First-principles data

| Compound | Symmetry | measured | Method | Remark | Result |
|---|---|---|---|---|---|
| triclinic Li3 Mn1 O12 Sb4 | P1 | - | r2SCAN+U | - | electronic density of states N(E$_{F}$) with SO coupling 0.07 per eV per atom |
| Tl3LaTb2Te6 | C2/m | - | r2SCAN+rVV10 | - | volume 35.2 Å³/atom |
| tetragonal Co1 Ga5 Y1 | P4/mmm | Debye temperature 407 K (HoCoGa5-type tetragonal, calorimetric, low-temperature heat capacity) | r2SCAN | metallic, and in good metals electrons carry most of the heat | carrier thermal conductivity at 300 K according to the Wiedemann–Franz law 50 W m⁻¹ K⁻¹; bulk/shear modulus ratio 1.57; longitudinal wave velocity 5.06 km/s; transverse elastic wave velocity v$_{t}$ 2.97 km/s; mean acoustic wave velocity 3.29 km/s; Debye temperature θ$_{D}$ 382 K; κ$_{min}$ 0.93 W m⁻¹ K⁻¹ |
| Zr2Fe2Ge2C | C2/m | - | r2SCAN | metallic, and in good metals electrons carry most of the heat | bulk/shear modulus ratio 1.77; longitudinal wave velocity 6.12 km/s; transverse elastic wave velocity v$_{t}$ 3.48 km/s; mean acoustic wave velocity 3.87 km/s; Debye temperature θ$_{D}$ 469 K; κ$_{min}$ 1.2 W m⁻¹ K⁻¹ |
| trigonal Bi2 Pb2 S5 | P$\bar{3}$m1 | - | r2SCAN+rVV10 | - | volume 26.1 Å³/atom |
| La2Ni3Al9 | C2/c | - | r2SCAN | - | unscreened plasma frequency 1.94 eV; RMS Fermi velocity 2.38 ×10⁵ m/s; ρλ 35.2 ×10⁻¹⁶ Ω m²; minimum plasma energy ħω_p 1.66 eV; largest intraband plasma frequency 2.22 eV; ρλ along the most favorable axis 27.9 ×10⁻¹⁶ Ω m² |
| tetragonal Ca1 Ru5 Zr4 | P4/mmm | - | r2SCAN | - | formation energy from the elements -0.55 eV/atom |
| HoNiGa | Pnma | - | r2SCAN | - | mean Bader charge on holmium atoms 1.50 e; mean Bader charge on nickel atoms -0.97 e; mean Bader charge on gallium atoms -0.53 e |